crystal & space group & system & theory & volume per atom [Å3/atom] & measured \\
\hline
Li7Ti2Ag6 & P-3m1 & - & r2SCAN meta-GGA & 16.9 & - \\
MgVO3 & Cmcm & - & r2SCAN meta-GGA & 10.1 & MgVO3 (Cmmm): volume 13.88 Å³/atom (diffraction) \\
Sn5Sb2Te8 & I4/mmm & - & r²SCAN+rVV10 & 32.0 & - \\
EuCrO3 & Pm-3m & - & DFT (PBE) & 11.2 & - \\
CsK2YF6 & F-43m & - & r2SCAN meta-GGA & 20.5 & - \\
KEuAlNbO6 & P1 & - & r2SCAN meta-GGA & 11.5 & - \\
Lu3Pt5Be2Al4 & Immm & - & r2SCAN meta-GGA & 16.1 & - \\
sodium bismuth disulfide & C2/c & no spin & DFT (PBE) & 24.6 & - \\
caesium platinide & Pnma & - & r²SCAN+rVV10 & 37.7 & - \\
Mn2InAsTe & I4mm & - & r2SCAN meta-GGA & 26.2 & - \\
Na2H2F3(HF2) & P2 & - & HSE06 hybrid DFT & 11.8 & - \\
Li3Co4O7 & Cm & - & r²SCAN+U & 8.2 & - \\
YHg & Pm-3m & - & r2SCAN meta-GGA & 25.4 & volume 24.96 Å³/atom (diffraction) \\
Cs4Zn7Te5O24 & P312 & - & r²SCAN+rVV10 & 17.1 & - \\
CuAlP2Se6 & R3 & - & r²SCAN+rVV10 & 23.1 & - \\
SrPaCu10 & R3m & - & r2SCAN meta-GGA & 14.8 & - \\
Ni2CuAl5 & R3m & - & r2SCAN meta-GGA & 14.4 & - \\
CsRbSnI6 & P42_12 & - & r²SCAN+rVV10 & 42.8 & - \\
CaFeO2 & I4_1/amd & - & r²SCAN+U & 12.0 & CaFeO2 (P4/mmm): volume 12.69 Å³/atom (diffraction) \\
Li2GaBO4 & Pc & - & r2SCAN meta-GGA & 8.9 & - \\
La2ThSnSe3 & Cc & - & r²SCAN+rVV10 & 27.4 & - \\
Cs2EuF6 & I4/mmm & - & r2SCAN meta-GGA & 22.4 & - \\
Ba2CuOsO6 & I4/mmm & - & r2SCAN meta-GGA & 13.3 & - \\
PmMgAg2 & R-3m & - & r2SCAN meta-GGA & 22.1 & - \\